PBEsol gives Nb1 Se8 Ta2 V1 (P-1) (remark: not the ground state) a volume of 20.7 Å³/atom. revPBE predicts that Hg2 K1 (110) (Imma) (9.0 Å film) has an E_surf of 0.52 J/m2. PBEsol gives the (11-20) surface of SnZnSeTe (R3m) (4.1 Å film) an E_surf of 0.12 J/m2. PBEsol predicts that a neutral Ta vacancy in Ge6 Hf1 Ta2 (C222) (36-atom cell) has a density of states N(E) averaged over approximately E_F ± 0.4 eV of 0.313 states/eV per atom. PBE+D3 predicts that 1H-CaAlSi (11-20) (P-6m2) (6.3 Å film) has a work function Φ of 4.20 eV. PBEsol gives the (100) surface of Ba2CdAs2 (Cmc21) (4.6 Å film) an avg. NN distance r_NN of 2.797 Å, a vertical distance between the film's topmost and bottommost nuclei of 6.590 Å and a smallest interatomic separation of 2.604 Å. PBE predicts that Pt1 Sc2 (Pnma) has a volume of 20.5 Å³/atom. Experiment gives it a volume of 20.24 Å³/atom (diffraction). PBE0@PBE gives a sheet of SnGeSe2 (Pmc21) (1 layer) (remark: doubtful) an ionization energy of 4.82 eV. HSE06 gives rock salt SnSe (001) (Fm-3m) (14.9 Å film) a CBM depth below vacuum of 3.80 eV. In the lab, SnSe (orthorhombic (GeS-type, Pnma)) shows an electron affinity of 4.03 eV ((100) face, photoemission plus optical absorption). PBEsol predicts that a (11-20)-oriented film of ordered Cd0.5Hg0.5S (about 8 Å thick) has an ionization energy of 5.92 eV. PBEsol predicts that Mg2Y4GeSb3 (Amm2) has a volume of 24.8 Å³/atom. LDA predicts that ordered Sc0.5Ga0.5N (11-20) (P3m1) (8.4 Å film) has a CBM depth below vacuum of 2.86 eV.